DFT results

[LAK] Au1 Cu1 Y2 (Fm3̄m, no. 225), in the Y₂CuGa lattice: N(E) within ~0.2 eV of E_F = 0.532 states/eV per atom, mean magnitude of the group velocity on the Fermi surface = 5.128 10⁵ m/s
[r²SCAN] α-PbO2-type SnO2 (Pbcn): atomic volume = 11.9 A^3/atom; vs experiment: SnO2 (P42/mnm): volume = 11.92 Å³/atom (diffraction)
[r²SCAN] Al6 Mo1 Ti4 W1 (C2/m, no. 12): lowest zone-center optical phonon frequency (negative if imaginary) = 123.0 cm^-1
[SevenNet-0 (machine-learned potential)] B1 Ni1 Sc1 Zn2 (P4/mmm, no. 123): bulk modulus B_0 = 160 GPa
[HSE] S1 Se7 Sn4 (R3m, no. 160): calculated electronic band gap = 1.02 eV
[r²SCAN] F6 Hg1 Rb2 (Fm3̄m, no. 225) (remark: doubtful: a missing or small moment may come from starting with too little spin, or none): calculated electronic band gap = 0.00 eV
[SOGGA] Hf1 In1 Pt2 (P4/mmm, no. 123): N(E) within ~0.2 eV of E_F = 0.470 states/eV per atom, mean magnitude of the group velocity on the Fermi surface = 4.944 10⁵ m/s
[G0W0+BSE] TiSiO₄ (titanium orthosilicate) (I4̄, no. 82), -1.5% biaxial strain parallel to (001): E_b (lowest direct exciton) = 2.292 eV, energy of the lowest optically active exciton = 5.918 eV, BSE refractive index at 589 nm = 1.603
[r2SCAN+SOC] Hg1 Sn1 Sr1 (P6₃mc, no. 186), -1% strain applied along the [0001] axis: atomic volume = 29.0 A^3/atom
[HSEsol] AgCuIn2 (Amm2): calculated electronic band gap = 0.00 eV
[WC] C4 Hf1 Sc1 Ti2 (P2/m, no. 10): N(E) within ~0.2 eV of E_F = 0.284 states/eV per atom
[r2SCAN+SOC] Ge3 Rh1 Sr1 (I4mm, no. 107), under 5 GPa: N(E) within ~0.2 eV of E_F = 0.325 states/eV per atom
[GFN1-xTB (tight binding)] SnSi2Ge3 (I-4m2), +2% uniaxial strain along [001]: strain-induced change in total energy = 1.906 meV per atom, stress along the uniaxial loading direction (positive for tension) = 1.270 GPa
[PET-OMat-S+D3(BJ) (machine-learned potential)] As2 B1 Ga2 Sb1 (Imm2, no. 44): lowest zone-center optical phonon frequency (negative if imaginary) = 70.05 cm^-1, Tr(κ_L)/3 at 300 K = 28.26 W/(m·K), average κ_L at 300 K (isotopically pure) = 28.95 W/(m·K)
[PET-OMAD-S (machine-learned potential)] Cl4 Rb1 S1 Ta1 (C2, no. 5), -2% biaxial strain parallel to (010): atomic volume = 26.3 A^3/atom
[PET-OMat-S+D3(BJ) (machine-learned potential)] Br4 Cs2 I2 Sn1 (I4/mmm, no. 139): bulk modulus B_0 = 12 GPa